## Ba2Mn2O5 (barium manganese oxide) (space group Cmcm, no. 63)
r²SCAN+U results
maximum local moment m_max: 3.07 μB
magnetisation μ0M: 0.00 T
energy gain of the FM state over the most stable alternative spin configuration: -198 meV per magnetic atom

## KAu(IO3)4 (space group P1, no. 1)
DD-r²SCANH with spin-orbit coupling results
DD-r2SCANH minimum direct gap minus fundamental gap: 0.04 eV

## YNiAl4Ge2 (yttrium nickel aluminum germanide) (space group R-3m, no. 166)
GGA-PBE results
ρ_calc: 4.43 g/cc
energy above the lowest-energy combination of other phases: -33 meV per atom
cohesive energy (E_coh): 4.26 eV atom⁻¹
Fermi-level density of states: 0.18 per eV per atom

## TiNbCSe (space group Pnma, no. 62)
GGA-PBE results
net magnetization: 0.00 Bohr magnetons per atom

## PdTa2Se6 (space group C2/m)
HSE06 results
calculated band gap Eg: 0.00 eV
measured: band gap = 0 eV (a metal, no gap)

## Hf2FeP2 (space group P63/mmc)
r²SCAN results
maximum local moment m_max: 1.27 μB
magnetisation μ0M: 0.00 T
magnitude of the spin polarization at the Fermi level: 0.0 %
energy gain of the FM state over the most stable alternative spin configuration: -16 meV per magnetic atom

## ScCrFeSi2 (scandium chromium iron silicide) (space group Pbcm, no. 57)
r²SCAN results
ρ_calc: 5.11 g/cc
energy above the lowest-energy combination of other phases: 7 meV per atom
cohesive energy (E_coh): 4.81 eV atom⁻¹

## Cs3LuCl6 (space group P21/c)
r²SCAN+rVV10 results
mean atomic volume: 36.4 Å³ per atom

## Rb2Cd(CO3)2 (space group R-3m, no. 166)
r²SCAN results
calculated band gap Eg: 3.39 eV

## SbPO2F4 (space group C2, no. 5)
r²SCAN+D4 results
calculated smallest direct gap: 5.06 eV

## intermetallic Ni4Zn (space group I4/m, no. 87), double counting: fixed, kelvin: 600
PBEsol+DMFT at 600 K with a fixed double counting results
spectral weight on magnetic ions normalised to the total at the poorer edge of the DMFT energy gap, assigned 0 if there is no gap or a broad band sets it: 0.0 %

## TiWBr6 (titanium tungsten bromide) (space group P4_2/m, no. 84)
r²SCAN+U results
spin polarisation of the current along its most favourable direction: 0.0 %
maximum altermagnetic spin splitting: 0.00 eV
average AM spin splitting: 0.000 eV
stabilization energy of the best altermagnetic state over the best non-altermagnetic state: -0.4 meV per magnetic atom

## Ta3Ni2C3 (space group P4/nmm)
r²SCAN results
E_f: -0.52 eV atom⁻¹

## sodium nitrate (space group Cc, no. 9)
r²SCAN results
modulus of rigidity (G): 11 GPa
elastic modulus (E): 29 GPa
measured: NaNO3 (nitratine, R-3c): shear modulus = 12 GPa (single crystal, 298 K, isotropic average)

## intermetallic Zr6NiGa2 (space group P-62m, no. 189)
r²SCAN results
ρ_calc: 6.90 g/cc
energy above the lowest-energy combination of other phases: 11 meV per atom
cohesive energy (E_coh): 5.39 eV atom⁻¹
Fermi-level density of states: 1.07 per eV per atom

## PbFeO(BO3) (space group Pnma, no. 62)
r²SCAN+U results
ρ_calc: 6.32 g/cc
energy above the lowest-energy combination of other phases: -5 meV per atom